First-principles data

compound, space group, case, measured, method, remark, result
tetragonal TaNi2, I4/mmm, -, -, DFT-r2SCAN, -, bulk modulus B 235 GPa
spinel CoGa2O4, -, -, -, r2SCAN+U, -, bulk modulus B 197 GPa
monoclinic Bi5CuS8, C2/m, -, -, r2SCAN+rVV10, -, bulk modulus B 50 GPa
rock-salt HfC, -, -, -, "RPA on RPBE's orbitals, for r2SCAN+rVV10's lowest face", -, RPA surface energy 2.11 J/m2
hexagonal YZn3P3, P6_3/mmc, (20-21) slab, -, DFT-r2SCAN, may be polar, E_surf 0.84 J/m2
monoclinic AlTaO4, C2/m, interstitial N atom, -, DFT-r2SCAN, -, change in total magnetic moment of the cell on adding one N atom 1 μ_B
orthorhombic MgCd2Se3, Imm2, -, -, "derived from HSE06, and from the study of doping limits (r2SCAN, against HSE06's band edges)", -, width of the Fermi-level window between the doping limits 2.72 eV
tetragonal MgZn3Te4, I-42m, -, "MgZn3Te4 (alloy, F-43m): band gap = 2.4 eV (UV-vis-NIR transmittance)", DFT-HSE06, -, calculated band-gap energy 2.35 eV
orthorhombic Na2GeOS2, Cmc2_1, -, -, DFT-r2SCAN, -, ρ_calc 2.64 g cm⁻³; formation energy with respect to competing phases -8 meV per atom; atomisation energy per atom 3.80 eV atom⁻¹
monoclinic Bi4As3S, Pm, -, -, r2SCAN+rVV10, -, average volume per atom 27.0 Å3/atom
TiReB, Cmcm, (010) surface, -, "RPA, on RPBE's structures", -, CO adsorption energy (RPA) -3.09 eV
orthorhombic Al5Sb3Te3, Pmm2, -, -, r2SCANh, -, magnetic moment per atom 0.00 μB per atom
orthorhombic LaGaO3, -, -, band gap = 4.4 eV, r2SCAN0, -, calculated band-gap energy 6.84 eV
trigonal Li2SrSe2, P-3m1, -, -, DFT-HSE06, -, calculated direct band gap 4.13 eV; calculated E_gap with SO coupling 3.67 eV
BaSrZr2O6, P4/mmm, -, -, "HSE06 with spin-orbit coupling where it matters, at 300 K", -, HSE06 electron DOS mass 0.98 m_0
rhombohedral MnPt4Cu3, R-3m, "(10-11) slab, slab: large", -, DFT-r2SCAN, -, r²SCAN adsorption energy of F -0.277 eV